DFT results

(10-10) L11 CuNi surface (space group R-3m), 5.0 Å thick layer | GGA-PBEsol | surface energy 2.35 J/m²
ZnSnBi2 (space group R3m), (11-20) surface, 6.9 Å film | GGA-PBEsol | surface energy 0.40 J/m²
GeO12Si4Sn (space group C2) | r²SCAN | density 3.394 g/cm³ | mean distance to the nearest neighbour 1.642 Å | lattice constant a 14.20 Å | lattice constant b 4.864 Å | lattice constant c 8.989 Å | β of the conventional cell 128.6 °
(010) ordered Cd0.75Hg0.25Te surface (space group Cm), 11.5 Å thick layer | LDA | ionization potential 5.36 eV
MnP-type CrP (space group Pnma) | GGA-PBE (remark: doubtful: it includes the strain energy of another functional's geometry) | energy of formation -0.54 eV per atom [lab value: formation enthalpy = -106.7 kJ/mol, or -0.5529 eV/atom (298 K, relative to red phosphorus)]
SnTe4Zr, free-standing 2D crystal | GGA-PBEsol | work function 5.20 eV
(110) S4SnZr surface (space group Imma), 5.1 Å thick layer | GGA-PBEsol | mean distance to the nearest neighbour 2.400 Å | distance between the film's outermost nuclei 3.515 Å | shortest distance between two atoms 2.364 Å
ordered Ta0.75Nb0.25N (space group Cmm2), neutral Ta-site vacancy (site 1 of 2), 32-atom supercell, referenced to the pure elements | GGA-PBE | defect formation energy 3.35 eV
BiSbSnTe4 (space group R3m), free-standing 2D crystal, 1 ML | LDA | theoretical smallest direct gap 0.802 eV
Co6Fe (space group R-3m) | MEAM (force field) | bulk modulus 202 GPa
ordered W0.5Mo0.5Te2 (space group P-6m2) | rVV10 | lattice constant a 3.598 Å | lattice constant c 14.24 Å
LiCuO (space group I4/mmm), Na substituting for Li, 1 in 12 | GGA-PBE | substitution energy 1.01 eV
PbSiGe2 (space group P-4m2) | LDA | density of states within about 0.4 eV of the Fermi level 0.123 states/eV per atom
(11-20) barium hafnium sulfide surface (space group P3m1), 8.9 Å thick layer | r2SCAN+rVV10 (remark: doubtful: it includes the strain energy of another functional's geometry) | surface energy 0.14 J/m²
GaIn3SSe3, free-standing 2D crystal | GGA-PBEsol | electron affinity 4.44 eV
diniobium carbide, (10-10) slab, ~8 Å thick | GGA-PBEsol | lattice constant a 3.108 Å | lattice constant b 4.944 Å | mean distance to the nearest neighbour 2.135 Å | height between the outermost atoms 6.659 Å
YCl (space group R-3m) | r2SCAN+rVV10 | density of states within about 0.2 eV of the Fermi level 1.804 states/eV per atom | mean Fermi velocity 0.922 10⁵ m/s
LiH (space group Fm-3m), (110) surface, 9.8 Å film | HSE03 | electron affinity 1.06 eV
(110) BCoFe surface (space group Fmmm), 7.1 Å thick layer | LDA (VWN) | density of states within about 0.2 eV of the Fermi level 0.818 states/eV per atom | spin polarisation near the Fermi level -32.28 % | largest spin moment on one atom 2.543 μB
Al4GeO8 (space group C2/m), neutral O-site vacancy (next to 2 Al and 1 Ge), 26-atom supercell, referenced to the pure elements | r2SCAN+D3(BJ) (remark: doubtful: it includes the strain energy of another functional's geometry) | defect formation energy 6.11 eV
FeNi2Pt (space group P4/mmm) | MACE-MPA-0 (machine-learned potential) | energy of mixing from NiFe and NiPt in the P4/mmm structure -94.40 meV/atom
(100) rutile-type zirconium dioxide surface, 9.8 Å thick layer | SCAN | ionization potential 7.94 eV
(001) pseudobrookite-type trititanium pentoxide surface, 14.9 Å thick layer | r²SCAN (remark: doubtful: it includes the strain energy of another functional's geometry) | surface energy 1.40 J/m²
(11-20) BrMg2P surface (space group R3m), 12.7 Å thick layer | PBE+D3 (remark: doubtful: it includes the strain energy of another functional's geometry) | surface energy 0.50 J/m²
Al3InN3P (space group Cm), neutral N-site vacancy (site 2 of 3), 24-atom supercell, referenced to the pure elements | PET-MAD-S 1.6 (machine-learned potential) | defect formation energy 3.04 eV
PbFCl-type BaClF | GGA-PBE | lattice constant a 4.427 Å | lattice constant c 7.320 Å | density 4.441 g/cm³ | mean distance to the nearest neighbour 2.860 Å | mean distance from Ba to its 4 nearest neighbours 2.672 Å [lab value: a = 4.39, c = 7.23 Å (E0_1 type), density = 4.51 g/cm³ (tetragonal, 291 K)]
(11-20) ordered Cd0.8Zn0.2Te surface (space group R3m), 9.1 Å thick layer | r²SCAN | mean distance to the nearest neighbour 2.738 Å | distance between the film's outermost nuclei 7.493 Å | shortest distance between two atoms 2.592 Å
3R-WS2 (space group R3m), sheet, 2 layers | HSE06@PBE (remark: doubtful) | ionization potential 5.54 eV [lab value: WS2 (R3m): ionisation energy = 5.74 eV (film, 1 layer)]
titanium diselenide, free-standing 2D crystal | GGA-PBE | lattice constant a 3.493 Å | mean distance to the nearest neighbour 2.587 Å | height between the outermost atoms 3.241 Å | mean distance from Se to its 3 nearest neighbours 2.587 Å
(100) MoSi6W2 surface (space group C2/m), 3.9 Å thick layer | GGA-PBEsol | density of states within about 0.2 eV of the Fermi level 1.095 states/eV per atom
ordered Hf0.2Ti0.8N (space group C2/m), P on the N site (next to 2 Hf and 4 Ti), 1 out of 15 | GGA-PBE (remark: doubtful) | substitution energy 3.59 eV
CIn2S (space group P3m1), +1% biaxial strain in the (0001) plane, indexed on the ordered cell | WC | theoretical gap between filled and empty levels 0.000 eV